Computed values

Formula, Space group, Case, Theory, Cell volume per atom [Å^3/atom], experiment
Co4Al3Si, No. 123, -, r2SCAN, 11.1, -
Cs2AgCuTe2, P-6m2, -, PBEsol, 34.6, -
YNi2In, No. 51, -, r2SCAN, 17.6, -
monoclinic Ba2BiSbO6, -, "SL with (m, n) = (1, 1)", r2SCAN, 15.7, Ba2BiSbO6 (C2/m): volume 15.54 Å³/atom (diffraction)
BaPt2Cu2Au, No. 66, -, PBEsol, 18.4, -
ordered KBr0.5Cl0.5, No. 123, "SL with (m, n) = (1, 1)", SCAN+rVV10, 32.6, -
SnAu, P6/mmm, 2 + 2 superlattice, PET-OMat-S (machine-learned potential), 23.8, SnAu (P63/mmc): volume 22.35 Å³/atom (diffraction)
FeCo2Ni2Pt, No. 8, "SL with (m, n) = (2, 2)", PET-OMat-S (machine-learned potential), 11.9, -